Formula  Space group  Case  experiment  Theory  Remark  Average volume per atom [Å3/atom]
Cu2MnGeSe4  Pmn21  -  -  r2SCAN meta-GGA  -  22.3
Al₅Ni₆Sn  Cmmm  -  -  MACE-MPA-0 (machine-learned potential)  -  12.6
AuNb  P4/mmm  under biaxial strain of +1% in the (001) plane  -  HSE06 hybrid DFT  -  17.4
AgSn2Sb  P2/m  P2/m order with 67% unlike pairs  -  r2SCAN meta-GGA  -  26.5
Cl₆CuNa₂Sn  R3  -  -  WC  -  23.6
V2CSb  P63/mmc  -  -  PET-MAD-S 1.6 (machine-learned potential)  -  13.4
ordered LuTe₀.₅S₀.₅  R3̄m  -  -  DFT (PBEsol)  -  22.3
C₁₂H₁₆Cl₂AuN₄O₈  P1̄  -  -  rVV10  -  9.9
BaCu2Se2  Pnma  -  volume 21.75 Å³/atom (diffraction)  CHGNet 0.3.0 (machine-learned potential)  -  22.3
PtRu₈  I4/mmm  -  -  HSE06 hybrid DFT  -  13.4
CH₄N₂O  Pnma  P = 6 GPa  -  CHGNet 0.3.0+D3(BJ) (machine-learned potential)  -  6.5
LaRuCoSi2  I-4m2  -  -  PET-OMat-S (machine-learned potential)  -  17.1
O₈Se₃Te  Pm  uniaxially strained by +1% along [010]  -  rev-vdW-DF2  -  14.5
C₃S₂Ti₆  C2/m  under biaxial strain of +2% in the (100) plane  -  HSEsol  -  13.0
NiGaSn2O6  R3  -  -  r2SCAN meta-GGA  -  11.4
Fe₂Ni  Immm  under biaxial strain of +2% in the (010) plane  -  r2SCAN meta-GGA  doubtful: it relaxed to a cell whose proportions differ from the given one's by over 8%  11.6
CaO₆SeZr  P312  -  -  PET-OMat-S (machine-learned potential)  -  13.3
metacinnabar (HgS)  -  -  volume 25.05 Å³/atom (diffraction)  DFT (PBEsol)  -  25.5
N₃Ti₄  I4/mmm  -  -  SevenNet-0 (machine-learned potential)  -  10.9
CuNdNi₄  Cmmm  under biaxial strain of +0.75% in the (001) plane  -  DFT (PBEsol)  -  13.6
InPdTi₆  Pm3̄  P = 1.5 GPa  -  AM05  -  16.2
ordered Sn₀.₇₅Si₀.₇₅Ge₀.₅C  P3m1  -  -  rVV10  -  17.6
YNiAu4  F-43m  -  -  HSE06 hybrid DFT  -  18.9
Nb₅Si₃  I4/mcm  P = 4 GPa  Nb5Si3 (I4/mcm) at ambient pressure: volume 16.03 Å³/atom (diffraction)  HSE06 hybrid DFT  -  15.6